Simulation summary

When monoclinic lanthanum zirconium oxide (La2Zr2O7) (No. 12) (+3% biaxial strain in the (001) plane) is calculated with SevenNet-l3i5 (machine-learned potential), the volume is 19.0 Å³/atom. When unstrained La2Zr2O7 (Fd-3m) is measured, the volume is 14.35 Å³/atom (diffraction). We ran r2SCAN+rVV10 on trigonal cobaltous chloride (CoCl2) (No. 164) and found that its volume is 20.3 Å³/atom. Experiment gives CoCl2 (R-3m) a volume of 21.09 Å³/atom (diffraction). When Mg2SnSiN4 (I-4) is calculated with DFT-HSE06, the volume is 12.1 Å³/atom. We ran DFT-r2SCAN on tetragonal Ge13C (No. 119) and found that its volume is 21.1 Å³/atom.